Simulation summary

[r2SCAN] triclinic AlTe3Tl3 (space group P-1): magnetic moment = 0.00 Bohr magnetons per atom
[HSE06] monoclinic Lu6O18Sc5Tl (space group Pc): computed energy band gap = 4.58 eV
[r2SCAN+rVV10] hexagonal SbSe3SnTl (space group P6_3): E_form = -0.37 eV atom⁻¹
[LDA] monoclinic Eu2GaIr2Sn3 (space group Cm): volume = 20.9 Å3/atom
[HSE06] BaMgCdP2 (space group P3m1): volume = 25.3 Å3/atom
[r2SCAN with spin-orbit coupling in second variation] hexagonal F4FeK (space group P-6m2): orbital magnetic moment of the most magnetic atom (r2SCAN) = 0.010 μ_B
[HSE06] layered Li2MnO3 (space group C2/m): volume = 8.2 Å3/atom; vs experiment: volume 8.24 Å³/atom (diffraction)
[r2SCAN+U] orthorhombic Fe2NaO8P2 (space group Pmma): magnetic moment = 0.00 Bohr magnetons per atom
[r2SCAN] tetragonal Ca3HgTl (space group I4/mcm): max. atomic moment = 0.08 μ_B, μ_0M_s = 0.02 T, abs(P(EF)) = 10 %
[r2SCAN+rVV10] CHBr3 (space group P-3): volume = 23.1 Å3/atom
[PBE] UFeSi (space group Pnma): volume = 15.4 Å3/atom; vs experiment: volume 16.23 Å³/atom (diffraction)
[PBE] orthorhombic SbTi3 (space group Cmcm): E_form = -0.37 eV atom⁻¹